* PtSnSe3 (space group C2/m), +5.4% shear strain between [100] and [010]: rev-vdW-DF2 hole mass (harmonic mean over directions) 1.315 m_e, energy relative to the unstrained cell 1.610 meV/atom, shear stress 0.352 GPa
* Ba$_2$CaTe$_3$ (space group #164): vdW-DF-cx hole mass (harmonic mean over directions) 0.364 m_e, shear modulus (Hill average) 19.85 GPa, Young's modulus (Hill average) 49.74 GPa, elastic constant C11 57.04 GPa, elastic constant C12 16.58 GPa
* SrTi$_3$O$_7$ (space group #11), uniaxial [100] strain of -1%: r2SCAN meta-GGA hole mass (harmonic mean over directions) 2.268 m_e, energy relative to the unstrained cell 0.750 meV/atom, uniaxial stress, positive in tension -1.753 GPa
* ScNaS2O8 (space group C2/m): DFT (PBEsol) (remark: doubtful) hole mass (harmonic mean over directions) 3.141 m_e
* Pb$_2$BiNbO$_6$ (space group #146): HLE17 hole mass (harmonic mean over directions) 0.762 m_e
* Pb6SnSTe6 (space group R3m): DFT (PBEsol) hole mass (harmonic mean over directions) 0.113 m_e
* NaAlSe$_2$ (space group #122), uniaxial [110] strain of +0.8%: r2SCAN meta-GGA hole mass (harmonic mean over directions) 0.638 m_e, energy relative to the unstrained cell 0.057 meV/atom, uniaxial stress, positive in tension 0.084 GPa
* YInCl6 (space group C2/c): r2SCAN+D3(BJ) hole mass (harmonic mean over directions) 1.593 m_e
* Ca8BiPTe4Br2 (space group C222): r2SCAN meta-GGA hole mass (harmonic mean over directions) 0.394 m_e
* C$_4$H$_5$BrClN$_3$ (space group #2), at p = 1.5 GPa: PBEsol+D3(BJ) (remark: doubtful) hole mass (harmonic mean over directions) 1.418 m_e
* Mg₅SSeTe₃ (space group R3m): DFT-LDA hole mass (harmonic mean over directions) 0.488 m_e
* InBiNb$_2$O$_8$ (space group #82): mBJ hole mass (harmonic mean over directions) 1.549 m_e
* Hf$_2$ZrSnS$_8$ (space group #1): r2SCAN+D3(BJ) hole mass (harmonic mean over directions) 0.843 m_e, energy relative to the P2 order -0.499 meV/atom
* C4H8N10O8 (space group P-1), at 2 GPa: DFT-LDA (remark: doubtful) hole mass (harmonic mean over directions) 4.270 m_e
* Mo$_2$O$_2$ICl$_7$ (space group #1), biaxially strained by +1.5% in the (100) plane: rev-vdW-DF2 (remark: doubtful) hole mass (harmonic mean over directions) 2.691 m_e
* C6H6ClN (space group P21/m): rVV10 (remark: doubtful) hole mass (harmonic mean over directions) 5.933 m_e
* Mg2SnGe2O8 (space group C2/m): OFR2 hole mass (harmonic mean over directions) 2.866 m_e
* CaPtO$_3$ (space group #182): DFT (PBEsol) (remark: doubtful) hole mass (harmonic mean over directions) 2.276 m_e
* Ga$_5$N$_2$P$_2$As (space group #44): HSE06 hybrid DFT (remark: doubtful) hole mass (harmonic mean over directions) 0.269 m_e
* C$_{10}$H$_{10}$Br$_2$N$_2$ (space group #2), at p = 2 GPa: DFT-LDA hole mass (harmonic mean over directions) 2.433 m_e
* C$_6$H$_2$B$_2$Cl$_2$O$_4$ (space group #2), at p = 2 GPa: r2SCAN+D3(BJ) (remark: doubtful) hole mass (harmonic mean over directions) 1.474 m_e
* PNS$_2$Cl$_6$ (space group #71): rev-vdW-DF2 hole mass (harmonic mean over directions) 1.240 m_e
* COS (space group R3m), at 3 GPa: r2SCAN-L hole mass (harmonic mean over directions) 3.137 m_e
* Ag2CaI4 (space group C2/m): MGGAC (remark: doubtful) hole mass (harmonic mean over directions) 0.729 m_e
* InSeI (space group #156): r2SCAN+D3(BJ) hole mass (harmonic mean over directions) 0.794 m_e
* C$_7$H$_7$NO$_2$S$_4$ (space group #14), at p = 2 GPa: r2SCAN+D3(BJ) (remark: doubtful) hole mass (harmonic mean over directions) 4.679 m_e
* 3R-WS$_2$ (space group #160), under +4.5% shear between [1$\bar{1}$00] and [11$\bar{2}$0]: GFN1-xTB (tight binding) hole mass (harmonic mean over directions) 0.605 m_e, energy relative to the unstrained cell 8.998 meV/atom, shear stress 3.780 GPa; vs lab value: WS2 (single layer, P63/mmc): hole mass = 0.4 m_e (monolayer, film, 110 K, ARPES)
* RuO$_4$ (space group #15), -3% (100) biaxial strain, out-of-plane dimension fixed: rev-vdW-DF2 (remark: doubtful) hole mass (harmonic mean over directions) 2.355 m_e
* Si$_2$H$_4$O$_2$SSe (space group #7), at p = 3 GPa: DFT-LDA hole mass (harmonic mean over directions) 2.388 m_e
* Ac2CrAlO6 (space group P4/mmm): r2SCAN+rVV10 (remark: not the ground state) hole mass (harmonic mean over directions) 1.683 m_e, largest spin moment on one atom 2.477 μB
* Hf$_2$ZrSnO$_8$ (space group #121): r2SCAN meta-GGA hole mass (harmonic mean over directions) 1.568 m_e
* ordered Zr$_{0.25}$Ti$_{0.75}$O$_2$ (space group #6): r2SCAN+rVV10 hole mass (harmonic mean over directions) 1.515 m_e